First-principles data

| Compound | Space group | Case | expt. | Functional | Volume [Å3/atom] |
|---|---|---|---|---|---|
| VOCl | Pmmn, #59 | - | volume = 16.44 Å³/atom (diffraction) | SevenNet-0+D3(BJ) (machine-learned potential) | 16 |
| ordered Ga$_{0.5}$Al$_{0.5}$Sb | P$\bar{4}$m2, #115 | - | - | DFT-PBE | 30 |
| Ge3Si | R3m | -1.5% biaxial strain in the (0001) plane | - | DFT-PBEsol | 21 |
| WTiC2 | R-3m | - | - | DFT-PBE | 10 |